A neutral Se-site vacancy (V(Se)) in ISe2Tl5 (I4/mcm, #140) (supercell size: 32 atoms, reference: pure elements) was studied in DFT (PBEsol), where its defect formation energy equals 2.0 eV.
Within rev-vdW-DF2, a neutral Te-site vacancy (V(Te)) (6-fold site) in NbTe5 (Cmcm, #63) (Nb-rich limit, 36-atom supercell) (remark: doubtful: it includes the strain energy of another functional's geometry) is found to have a defect formation energy of 0.3 eV.
A two-dimensional (2D) nanosheet of Cl4LiTl (C2/m, #12) (layer count 3) was studied in HISS, where its calculated smallest direct gap equals 3.988 eV.
A substitutional Cd impurity at the Ag site (Cd(Ag)) in AgAl4Ga3Sr2 (P-4m2, #115) (site fraction 1/4) was studied in HSE06 hybrid DFT, where its substitution energy equals 0.2 eV.
Within r2SCAN meta-GGA, the (001) surface of TaNi6Cu5 (P2/m) (12.2 Å film) is found to have a surface energy of 1.8 J/m2.
Fe3Hf2V3W2Zr2 (R3m, #160) was studied in BEEF-vdW (remark: doubtful: it includes the strain energy of another functional's geometry), where its energy of formation equals -0.1 eV/atom.
Within DFT (PBEsol), a film, in (100) orientation, of AlAu2Ca2 (thickness: approx. 15 Å, indexing: ordered cell, substitution: Hg for outermost Au) is found to have a work function of 2.8 eV.
Within r2SCAN meta-GGA, Ag2Pt3(10-11) surface (R-3m, #166) (d_slab = 4.8 Å) is found to have a mean distance to the nearest neighbour of 2.668 Å, a distance between the film's outermost nuclei of 4.058 Å and a shortest distance between two atoms of 2.636 Å.
Within LAK, F6Li2Sn(001) surface (P4_2/mnm, #136) (d_slab = 18.4 Å) is found to have an ionization energy of 9.2 eV.
Fe2Mn4PbSi (P-4m2, #115) was studied in DFT (PBEsol) (remark: doubtful), where its volume equals 12 Å³/atom.
Within r2SCAN+rVV10, a substitutional Ir impurity at the Ga site (Ir(Ga)) in Heusler Co2GaMn (site fraction 1/8) is found to have a substitution energy of 0.5 eV.
Ba3O9Ta2Ti (P-3m1, #164) was studied in HISS, where its calculated band gap equals 0.0 eV.
Na4In4As3P (P1) was studied in DFT (PBEsol) (remark: doubtful), where its mean electronic relative permittivity equals 12.43 and its long-wavelength refractive index (mean over directions) equals 3.526.
Within r2SCAN meta-GGA, AsNaS2(001) surface (C2/c, #15) (d_slab = 5.5 Å) is found to have a surface energy of 0.1 J/m2.
Within HSE03, a neutral Se-site vacancy (V(Se)) (site 1 of 2) in Pd3Se4 (R-3m, #166) (supercell size: 28 atoms) is found to have a density of states within about 0.4 eV of the Fermi level of 0.406 states/eV per atom.
Within AM05+U, β1-F6K2U (remark: doubtful) is found to have a calculated widest gap near the Fermi level of 3.544 eV.
A substitutional Au impurity at the Mo site (Au(Mo)) (11-fold site) in Al8Mo3 (C2/m, #12) (16.7% Au doping) was studied in vdW-DF-cx, where its density of states within about 0.4 eV of the Fermi level equals 0.324 states/eV per atom.
Within DFT-LDA, a neutral S vacancy in NaMgSO4F (C2/c) (32-atom cell, from the pure elements) (remark: doubtful: it includes the strain energy of another functional's geometry) is found to have a defect formation energy of 14.3 eV.
A substitutional Cd impurity at the In site (Cd(In)) (site 1 of 3) in AsIn3NSb (Imm2, #44) (site fraction 1/15) was studied in r2SCAN meta-GGA, where its lattice constant a equals 3.949 Å, its lattice constant b equals 4.209 Å, its lattice constant c equals 18.17 Å, its mean distance from the doped site to its 2 nearest neighbours equals 2.299 Å and its change in volume per atom equals -0.690 %.
Mg2O4Si (Fddd, #70) was studied in DFT (PBEsol), where its volume equals 10 Å³/atom. Measurements on Mg2O4Si (Pnma) find a volume of 10.34 Å³/atom (diffraction).
Mg4NiO5(100) surface (C2/m, #12) (d_slab = 8.6 Å) was studied in r2SCAN+rVV10 (remark: doubtful), where its work function equals 4.3 eV.
Within WC, a substitutional Si impurity at the Al site (Si(Al)) in kappa-AlCCo3 (25% Si doping) is found to have a density of states within about 0.4 eV of the Fermi level of 0.695 states/eV per atom.
Within optB86b-vdW, a two-dimensional (2D) nanosheet of Br6InRh (C2, #5) (1-layer) (remark: doubtful: it includes the strain energy of another functional's geometry) is found to have an energy of formation of -0.8 eV/atom.
Within PET-MAD-S 1.6 (machine-learned potential), a neutral S interstitial in Cs2Cd2SPo2 (C2/m) (28-atom cell, from the pure elements) is found to have a defect formation energy of 0.6 eV.